{"formula": "LiBiCl6", "sg": "R-3, rhombohedral", "xc": "PBE0@PBE", "calculated E_g^dir [eV]": 2.449}
{"formula": "HfZrBi2Br2", "case": "sheet", "xc": "DFT (PBE)", "a [Å]": 3.387, "length of lattice vector b [Å]": 6.962, "average nearest-neighbor distance ⟨d_NN⟩ [Å]": 2.846, "out-of-plane distance between the outermost atoms [Å]": 4.290}
{"formula": "LuAuGe", "sg": "P6_3mc, hexagonal", "case": "-1% uniaxial strain along [0001]", "expt.": "unstrained LuAuGe (P63mc): volume 19.68 Å³/atom (diffraction)", "xc": "MACE-MPA-0 (machine-learned potential)", "volume per atom [Å³/atom]": 20.1}
{"formula": "gamma′-Fe4C", "case": "+3% uniaxial strain along [111], other dimensions held", "xc": "RPBE", "calculated E_gap [eV]": 0.00}
{"formula": "CuSnO2", "sg": "Imma, orthorhombic", "xc": "DFT (PBEsol)", "magnetic moment [μB per atom]": 0.08}
{"formula": "Sb4Ga4P5As3", "sg": "Cm, monoclinic", "xc": "r²SCAN+D3(BJ)", "average DOS within approximately ±0.4 eV of the Fermi level [states/eV per atom]": 0.150}
{"formula": "Y2MnAlO6", "sg": "R-3, rhombohedral", "xc": "DFT (PBE)", "average DOS within approximately ±0.2 eV of the Fermi level [states/eV per atom]": 0.394, "spin polarization near the Fermi level [%]": 100, "maximum atom-resolved spin moment [μ_B]": 3.582}
{"formula": "BaSrNb2O6", "sg": "P4/mmm, tetragonal", "xc": "DFT (PBEsol)", "formation energy per atom [eV/atom]": -2.95}
{"formula": "carbon", "sg": "Ia-3, cubic", "xc": "rSCAN", "remark": "doubtful: it includes the strain energy of another functional's geometry", "total-energy difference E − E_R-3 [meV/atom]": -132.5}
{"formula": "Sn3GeSi2N8", "sg": "Imm2, orthorhombic", "case": "+1.12% shear strain between [001] and [010]", "xc": "MACE-MPA-0+D3(BJ) (machine-learned potential)", "ΔE vs. the undeformed cell [meV/atom]": 0.608, "τ_shear [GPa]": 1.582}
{"formula": "RbBiTe2", "sg": "P63/mmc", "xc": "r²SCAN+SOC", "calculated E_gap [eV]": 0.68}
{"formula": "cadmium chloride", "case": "sheet, +2% biaxial strain in its plane", "xc": "r2SCAN meta-GGA", "IP [eV]": 8.44}
{"formula": "GeBiSbTe4", "sg": "R3m", "case": "-1% biaxial strain in the (0001) plane", "xc": "rev-vdW-DF2", "remark": "doubtful: the gap is so narrow that the bands may be inverted", "hole effective mass (harmonic mean over directions) [m₀]": 0.636}
{"formula": "AuAlNI", "sg": "R3m", "xc": "rev-vdW-DF2", "average DOS within approximately ±0.2 eV of the Fermi level [states/eV per atom]": 0.332, "mean Fermi velocity ⟨v_F⟩ [10⁵ m/s]": 6.350}
{"formula": "CuSn2GeO4", "sg": "Cm, monoclinic", "xc": "rev-vdW-DF2", "mass density [g/cm^3]": 6.065, "average nearest-neighbor distance ⟨d_NN⟩ [Å]": 2.025, "a [Å]": 4.946, "length of lattice vector b [Å]": 4.511, "lattice constant c [Å]": 10.95, "β (conventional cell) [°]": 101.2}
{"formula": "Ti2AlN MAX phase", "xc": "r2SCAN meta-GGA", "Fermi-level density of states [states/eV per atom]": 0.457}
{"formula": "HfSn2Te3S2Se", "case": "sheet, -1% biaxial strain in its plane", "xc": "DFT (PBE)", "workfunction [eV]": 5.39}
{"formula": "Hf2TiSe6", "sg": "P-3m1, trigonal", "case": "+1.6% biaxial strain in the (11-20) plane", "xc": "DFT (PBEsol)", "remark": "doubtful", "average DOS within approximately ±0.2 eV of the Fermi level [states/eV per atom]": 0.142}
{"formula": "ZrSi3O8", "sg": "P-4m2, tetragonal", "case": "at 6 GPa", "xc": "DFT (PBEsol)", "calculated E_g^dir [eV]": 4.822}
{"formula": "PtPd", "sg": "I4_1/amd, tetragonal", "case": "+2.4% shear strain between [001] and [110]", "xc": "revPBE", "average DOS within approximately ±0.2 eV of the Fermi level [states/eV per atom]": 2.024, "mean Fermi velocity ⟨v_F⟩ [10⁵ m/s]": 2.542, "ΔE vs. the undeformed cell [meV/atom]": 2.010, "τ_shear [GPa]": 1.871}
{"formula": "La2ScAlO6", "sg": "P4/mmm", "case": "at 5 GPa", "xc": "SevenNet-l3i5 (machine-learned potential)", "volume per atom [Å³/atom]": 11.9}
{"formula": "ordered In0.5Al1.5S3", "sg": "Cm, monoclinic", "xc": "mBJ", "calculated E_g^dir [eV]": 2.409}
{"formula": "Sc2Ti2O7", "sg": "C2/m, monoclinic", "case": "-0.75% biaxial strain in the (010) plane", "xc": "DFT (PBEsol)", "hole effective mass (harmonic mean over directions) [m₀]": 1.285, "ΔE vs. the undeformed cell [meV/atom]": 1.143, "mean biaxial stress (tension positive) [GPa]": -1.619}
{"formula": "cesium germanium chloride", "sg": "R3m, rhombohedral", "xc": "DFT (PBEsol)", "remark": "doubtful", "⟨ε_∞⟩": 5.625, "directionally averaged long-wavelength refractive index": 2.372}